| Compound | Symmetry | Theory | Volume per atom [Å³ per atom] | experiment |
|---|---|---|---|---|
| La<sub>2</sub>NiAu<sub>3</sub>Sn<sub>4</sub> | P-4m2 | r²SCAN | 23.6 | - |
| PtSn(NH3)4Cl6 | Cmce | r2SCAN+rVV10 | 13.8 | volume = 14.23 Å³/atom (295 K, diffraction) |